Q: What does TPSS give for cubic trisodium antimonide (under uniaxial strain of -1% in the [001] direction)?
A: The volume is 26.6 Å³/atom.
As measured, unstrained Na3Sb (P63/mmc) has a volume of 29.48 Å³/atom (diffraction).

Q: What does DFT-PBEsol give for LaNiAl4Ge2 (R-3m, rhombohedral)?
A: The volume is 19.2 Å³/atom.

Q: What does PET-OMat-S (machine-learned potential) give for beta-stannous telluride (under biaxial strain of -1% in the (111) plane)?
A: The volume is 32.6 Å³/atom.
As measured, unstrained SnTe (Fm-3m) has a volume of 31.11 Å³/atom (diffraction).

Task: estimate the DFT-r2SCAN result for MnRu2Ga (R-3m).
Answer: volume 13.2 Å³/atom

Q: What does DFT-PBEsol give for YScN2 (C2/m)?
A: The volume is 12.8 Å³/atom.

Task: estimate the SCAN result for Ca3Y (Pm-3m, cubic).
Answer: volume 39.9 Å³/atom

Task: estimate the r2SCAN+SOC result for CdAgCu (I4mm).
Answer: volume 16.2 Å³/atom

Task: estimate the PET-OMAD-S (machine-learned potential) result for Mg2CuAlSe4 (I-42m, tetragonal) (under biaxial strain of +3% in the (100) plane).
Answer: volume 24.0 Å³/atom

Q: What does optB86b-vdW give for BaPt4Cd (F-43m, cubic)?
A: The volume is 19.5 Å³/atom.

Q: What does r2SCAN+D3(BJ) give for NaScBi2O6 (R3, rhombohedral) (under biaxial strain of -1.5% in the (0001) plane)?
A: The volume is 13.7 Å³/atom.

Task: estimate the AM05 result for NbPd2P2 (P-3m1, trigonal).
Answer: volume 15.3 Å³/atom

Q: What does MACE-MPA-0 (machine-learned potential) give for Zr2CoNi (P21/m, monoclinic)?
A: The volume is 16.6 Å³/atom.

Task: estimate the DFT-r2SCAN result for PtPd2Al (I4/mcm, tetragonal).
Answer: volume 14.6 Å³/atom

Q: What does r2SCAN-L give for Ta2NbN3 (P-62c, hexagonal)?
A: The volume is 11.5 Å³/atom.

Task: estimate the PET-OMat-S (machine-learned potential) result for NbCo3Si4 (R3, rhombohedral).
Answer: volume 12.6 Å³/atom

Task: estimate the DFT-r2SCAN result for Nb2AlN (R-3m, rhombohedral).
Answer: volume 14.1 Å³/atom

Task: estimate the N12-SX result for zinc-blende GaAs (F-43m) (+1.2% uniaxial strain along [111]).
Answer: volume 23.2 Å³/atom
As measured, unstrained GaAs (F-43m) has a volume of 22.59 Å³/atom (diffraction).

Q: What does SOGGA11 give for BaCaCuAl (R3m, rhombohedral)?
A: The volume is 38.8 Å³/atom.

Q: What does DFT-PBEsol give for Ca4Pt2FeNiN2 (I4/mmm, tetragonal) (under biaxial strain of +1.6% in the (001) plane)?
A: The volume is 17.4 Å³/atom.

Q: What does MS0 give for MgAl (Cmcm, orthorhombic) (remark: doubtful: it relaxed to a cell whose proportions differ from the given one's by over 8%)?
A: The volume is 19.7 Å³/atom.

Task: estimate the DFT-PBEsol result for La2PdSn3 (Cm, monoclinic).
Answer: volume 25.7 Å³/atom

Q: What does DFT-r2SCAN give for CsYZnSe3 (Cmcm, orthorhombic)?
A: The volume is 30.5 Å³/atom.
When it is measured, the volume is 29.82 Å³/atom (153 K, diffraction).

Q: What does DFT-HSE06 give for KInSe (Cmcm, orthorhombic)?
A: The volume is 29.6 Å³/atom.

Task: estimate the DFT-PBEsol result for Al8PAs3Sb4 (R3m).
Answer: volume 25.6 Å³/atom

Q: What does DFT-HSE06 give for Mg2ScPd3 (P4/mmm, tetragonal)?
A: The volume is 16.6 Å³/atom.

Q: What does r2SCAN+rVV10 give for PbGeSi3 (R3m, rhombohedral)?
A: The volume is 23.9 Å³/atom.

Q: What does DFT-PBEsol give for hexagonal tungsten monocarbide (under biaxial strain of +3% in the (11-20) plane)?
A: The volume is 10.7 Å³/atom.
As measured, unstrained WC (P-6m2) has a volume of 10.38 Å³/atom (diffraction).

Q: What does DFT-PBEsol give for HgPb2ZnTe4 (C2/m)?
A: The volume is 28.8 Å³/atom.

Task: estimate the DFT-r2SCAN result for AlBN2 (P3m1) (-1% biaxial strain in the (0001) plane).
Answer: volume 8.1 Å³/atom

Task: estimate the PET-OMAD-S+D3(BJ) (machine-learned potential) result for TiP2S6 (R3, rhombohedral).
Answer: volume 19.5 Å³/atom
Experiment gives TiP2S6 (Fdd2) a volume of 24.13 Å³/atom (diffraction).

Task: estimate the DFT-r2SCAN result for CuAgSn (R-3m, rhombohedral).
Answer: volume 19.3 Å³/atom

Task: estimate the MACE-MPA-0 (machine-learned potential) result for CoSi (cobalt monosilicide) (Pnma, orthorhombic) (under biaxial strain of -2.4% in the (001) plane).
Answer: volume 11.3 Å³/atom